Formula	Symmetry	System	Theory	Remark	Result	experiment
Hf2SiN	Immm	-	PET-OMat-S (machine-learned potential)	-	min. optical phonon freq. at Γ (imag. as negative) -61.43 1/cm	-
Cs2Te	Fm-3m, No. 225	-	DFT-PBEsol	-	volume per atom 56.4 Å3/atom	-
Ag2Cu3Al2	C2/m, No. 12	[001] axis strained uniaxially by -3%	DFT-r2SCAN	-	min. optical phonon freq. at Γ (imag. as negative) 82.25 1/cm	-
PtTiGeSi	Pmn2_1, No. 31	-	DFT-r2SCAN	-	electron-phonon coupling constant λ 0.305; electronic mean free path ℓ at 300 K 5.067 nm	-
SrAuCuSi2	F222	-	HSE12s	-	volume per atom 18.7 Å3/atom	-
spinel CdAl2O4	-	-	DFT-HSE06	-	calculated E_gap 4.48 eV	-
HfGeS	P4/nmm, No. 129	-	PET-OMAD-S (machine-learned potential)	-	volume per atom 16.9 Å3/atom	volume = 17.25 Å³/atom (diffraction)
Cs2MoBr5	P4/mmm, No. 123	-	DFT-PBEsol	not the ground state; without LO-TO splitting	maximum zone-center phonon frequency (no LO-TO splitting) 221 1/cm	-